First-principles data

Measurements on MgZn2O3 (alloy, P63mc) find a band gap of 3.99 eV (film, optical transmission). When MgZn₂O₃ (space group P3m1) (+3% (0001) biaxial strain) is calculated with LDA (VWN), the calculated band gap is 1.2 eV.
As measured, unstrained CsErS2 (R-3m) has a = 4.039, c = 24.017 Å. We ran PBEsol on CsErS₂ (space group R3̄m) (-2.4% (0001) biaxial strain) and found that its lattice constant a is 3.942 Å, its lattice constant c is 23.87 Å, its density is 5.650 g/cm³, its mean distance to the nearest neighbour is 2.875 Å, its shortest distance from Cs to its first shell of neighbours is 3.399 Å and its longest distance from Cs to its first shell of neighbours is 3.399 Å.